1. La2Zn3Sn (Fmmm): DFT-r2SCAN atomic volume 24.7 Å3/atom
2. Sc$_3$IrIn$_3$Sn$_2$ (#189): DFT-r2SCAN atomic volume 22.1 Å3/atom
3. Mg$_2$Cu$_7$Al$_{12}$ (#174): DFT-r2SCAN atomic volume 14.9 Å3/atom
4. NaZnCrO$_4$ (#82): r2SCAN+U atomic volume 15.1 Å3/atom
5. DyRuGa$_3$ (#221): DFT-r2SCAN atomic volume 17.3 Å3/atom
6. NiAu$_4$Zn$_3$ (#123): DFT-r2SCAN atomic volume 15.2 Å3/atom
7. YPt$_3$ (#194): DFT-r2SCAN atomic volume 17.3 Å3/atom; vs experiment: YPt3 (Pm-3m): volume 16.93 Å³/atom (diffraction)
8. Ti$_8$Zn (#139): DFT-r2SCAN atomic volume 17.0 Å3/atom
9. WFe2Ni2 (C2/m): DFT-r2SCAN atomic volume 12.0 Å3/atom
10. Rb$_4$PaPu$_3$S$_8$ (#166): r2SCAN+rVV10 atomic volume 28.5 Å3/atom
11. YPu$_4$O$_{10}$ (#87): DFT-r2SCAN atomic volume 12.8 Å3/atom
12. IrB (#194): DFT-r2SCAN atomic volume 10.4 Å3/atom
13. La5Pd5Pt2 (C2/m): DFT-r2SCAN atomic volume 24.0 Å3/atom
14. KHgInF$_6$ (#163): DFT-r2SCAN atomic volume 18.1 Å3/atom
15. MgZr$_{12}$Al$_3$ (#123): DFT-r2SCAN atomic volume 21.3 Å3/atom
16. Ca$_6$AsP$_2$Cl$_3$ (#12): r2SCAN+rVV10 atomic volume 25.4 Å3/atom
17. TiSnBi (#70): DFT-r2SCAN atomic volume 23.1 Å3/atom
18. C$_{17}$H$_{19}$NO$_3$ (#4): r2SCAN+rVV10 atomic volume 8.7 Å3/atom
19. TiV$_2$Ir$_5$ (#55): DFT-r2SCAN atomic volume 14.1 Å3/atom
20. BaSn$_3$I$_8$ (#166): r2SCAN+rVV10 atomic volume 43.6 Å3/atom
21. Hf$_2$Zr (#63): DFT-r2SCAN atomic volume 22.7 Å3/atom
22. C24H16O4 (C2): r2SCAN+rVV10 atomic volume 9.0 Å3/atom; vs experiment: volume 9.65 Å³/atom (296 K, diffraction)
23. La$_6$Pd$_{13}$Zn$_4$ (#229): DFT-r2SCAN atomic volume 19.9 Å3/atom
24. LiMnTeO$_6$ (#149): DFT-r2SCAN atomic volume 10.8 Å3/atom
25. Y$_2$PS (#123): DFT-r2SCAN atomic volume 22.0 Å3/atom
26. Ac2AsH3 (C2/m): DFT-r2SCAN atomic volume 19.4 Å3/atom
27. RbKH$_2$ (#166): DFT-r2SCAN atomic volume 24.8 Å3/atom
28. GaSF (P3m1): r2SCAN+rVV10 atomic volume 19.1 Å3/atom
29. HfZr2C2 (C2/c): DFT-r2SCAN atomic volume 15.5 Å3/atom
30. Sc (#194): DFT-r2SCAN atomic volume 25.0 Å3/atom; vs experiment: Sc (Fm-3m): volume 23.41 Å³/atom (diffraction)
31. Ti$_2$Co$_{12}$P$_7$ (#174): DFT-r2SCAN atomic volume 11.1 Å3/atom
32. Sc$_2$PdAgGa$_4$ (#38): DFT-r2SCAN atomic volume 17.2 Å3/atom